* AgTiGe, (10-10) film, about 12 Å thick (on the ordered crystal's own axes): r2SCAN near-Fermi-level density of states (DOS, window half-width ≈ 0.2 eV) 0.440 states/eV per atom, degree of spin polarisation around EF 53.79 %, max. atomic spin moment ms 0.954 Bohr magnetons
* WMoS2Se2 [P3m1], Bi substituting for S (next to 3 W), under +1.5% of biaxial strain in the (0001) plane, 1 in 8: PBE (remark: doubtful: the moment doesn't fit the electron count, so bands are partly filled on this k-mesh) computed width of the largest electronic gap close to EF 0.468 eV, computed gap between the highest occupied and lowest unoccupied levels 0.000 eV; vs lab value: WMoS2Se2 (alloy, P63/mmc): optical gap 1.74 eV (nanostructure, UV-Vis absorbance)
* hexagonal Os [P63/mmc]: PET-OMat-S (machine-learned potential) V/N 14.4 Å³ per atom; vs lab value: volume 13.98 Å³/atom (diffraction)
* trigonal InAlN2 [P3m1]: PBEsol lattice parameter a 3.311 Å, c 21.75 Å, volumetric mass density 5.462 g cm⁻³, mean nearest-neighbour distance 1.963 Å, average distance between N and its 4 nearest neighbours 2.036 Å